Crystal; Symmetry; Theory; Volume per atom [Å3/atom]; lab value
cubic Ti6PtPb intermetallic; Pm-3, no. 200; DFT-r2SCAN; 17.0; -
orthorhombic CsZnSF; Cmcm, no. 63; DFT-HSE06; 24.6; -
PtSnS3; Pnma; r²SCAN+rVV10; 20.7; -
cubic titanium trialuminide; -; DFT-r2SCAN; 15.5; -
α-niobium dioxide; I41/a, no. 88; r²SCAN+rVV10; 11.7; volume = 11.72 Å³/atom (diffraction)
cubic PtGa4 intermetallic; Im-3m, no. 229; DFT-r2SCAN; 19.6; -
orthorhombic LaNb3O8 (lanthanum niobium oxide); Amm2, no. 38; DFT-r2SCAN; 13.3; -
monoclinic CuAlGeSiAs4; Pc, no. 7; DFT-HSE06; 21.7; -